Calculated properties

We ran PBE+rVV10L on Cd6S5Se (P3m1) and found that its calculated band gap is 0.64 eV.

When ordered MgSn0.5Ge0.5N2 (Pc) ([001] axis strained uniaxially by +2%) is calculated with HSE06@PBE, the calculated band gap is 2.94 eV.

When caesium bromide (CsBr) (Fm-3m) (fixed CsI cell) is calculated with LDA, the calculated band gap is 3.81 eV. As measured, unstrained CsBr (Pm-3m) has a band gap of 7.3 eV.

We ran HSE06@PBE on cubic BAs (F-43m) and found that its calculated band gap is 1.83 eV. When BAs (F-43m) is measured, the band gap is 1.82 eV (zincblende).

We ran PBE on BiCoO2S (P4mm) (remark: doubtful) and found that its calculated band gap is 0.00 eV.

When In3P2As (P3m1) is calculated with r²SCAN, the calculated band gap is 0.39 eV.

When PtGeO2 (R-3m) is calculated with r²SCAN, the calculated band gap is 0.00 eV.

When Ge2C3 (R3m) (-1.5% biaxial strain in the (0001) plane) is calculated with rev-vdW-DF2, the calculated band gap is 0.00 eV.

We ran PBE on RuFe2Pd (P4/mmm) (-2.4% equibiaxial strain in (001), other strain components zero) (remark: doubtful) and found that its calculated band gap is 0.00 eV.

We ran HSE06 on hafnium silicon telluride (HfSiTe) (P4/nmm) and found that its calculated band gap is 0.00 eV.

When ordered AlP0.5As0.5 (R3m) (-3% isotropic strain within the (0001) plane) is calculated with PBE+D3(BJ), the calculated band gap is 1.02 eV.

When ordered Ge0.125Si0.875 (P-43m) (-1.5% isotropic strain within the (001) plane) is calculated with PBEsol, the calculated band gap is 0.17 eV.

We ran HSE06 on copper indium oxide (CuInO2) (P4mm) (under 8 GPa pressure) and found that its calculated band gap is 0.00 eV.

When Fe7Pd (Cmmm) (uniaxially strained by +2% along [100], zero transverse strain) is calculated with PBE, the calculated band gap is 0.00 eV.

When SnSSe (P3m1) ([1-100] axis strained uniaxially by +1.2%) is calculated with PBE0@PBE, the calculated band gap is 1.86 eV. Measurements on SnSSe (alloy, P-3m1) find a band gap of 1.59 eV (nanostructure, diffuse reflectance).

When rutile HfO2 (P42/mnm) (+1.2% biaxial strain in the (001) plane) is calculated with HSE06@PBE, the calculated band gap is 5.66 eV. As measured, unstrained HfO2 (phase not stated) has a band gap of 5.9 eV.

We ran r2SCAN0 on CdZnGeO4 (Imma) (+1% isotropic strain within the (010) plane) and found that its calculated band gap is 3.58 eV.

When half-Heusler NiZnSb ([111] axis strained uniaxially by +1.5%) is calculated with LDA, the calculated band gap is 0.00 eV.

When BaSr2Sn3O9 (P4/mmm) is calculated with r²SCAN, the calculated band gap is 1.91 eV.

When Ta2CN (Pmmm) (Pmmm order) is calculated with PBEsol, the calculated band gap is 0.00 eV.

We ran MS2 on GeSnSe4 (Imma) (on the lattice of TiSnSe4) and found that its calculated band gap is 0.00 eV.

We ran r2SCAN+D4 on carborundum (SiC) (Pmma) (under 8 GPa pressure) and found that its calculated band gap is 0.00 eV. Measurements on SiC (6H) at ambient pressure find a band gap of 3.0 eV (indirect, approximate).

When ordered In0.25Ga0.25Al0.5N (P-6m2) is calculated with PBE+D3(BJ)-ATM, the calculated band gap is 1.36 eV.

When RbMg2AsSe (I-4m2) (-1.5% equibiaxial strain in (001), other strain components zero) is calculated with LDA (VWN), the calculated band gap is 0.59 eV.

We ran HSE06@PBE on ordered AlAs0.5Sb0.5 (R3m) ([0001] axis strained uniaxially by -4.5%) and found that its calculated band gap is 0.93 eV.

When ordered In0.4Ga0.4Al0.2As (Cm) ([001] axis strained uniaxially by +1%) is calculated with GLLB-SC, the calculated band gap is 0.67 eV.

We ran GW (G0W0 from LDA) on ordered Mo0.5W0.5S2 (P-6m2) (+0.5% isotropic strain within the (0001) plane) and found that its calculated band gap is 1.19 eV. When unstrained Mo0.5W0.5S2 (alloy, P63/mmc) is measured, the band gap is 1.4 eV (photoluminescence at ambient conditions).

When Al3Cu5 (P2/m) (fixed Ni3Cu5 cell) is calculated with revTPSS, the calculated band gap is 0.00 eV.

We ran HSE06 on zirconium(IV) silicate (ZrSiO4) (F-43m) and found that its calculated band gap is 6.42 eV. Experiment gives ZrSiO4 (amorphous) a band gap of 6.0 eV.

When ordered AlP0.875As0.125 (Cm) is calculated with HSE06@PBE, the calculated band gap is 1.18 eV.

When Ga6N5As (Cm) is calculated with HSE06, the calculated band gap is 0.00 eV.

When manganese monotelluride (MnTe) (P63/mmc) (uniaxially strained by +2% along [11-20], zero transverse strain) is calculated with PBEsol (remark: not the ground state), the calculated band gap is 0.00 eV. In experiments on MnTe (P63/mmc), the band gap is 1.3 eV (roughly, an indirect gap, at liquid-helium temperature, on a bulk sample).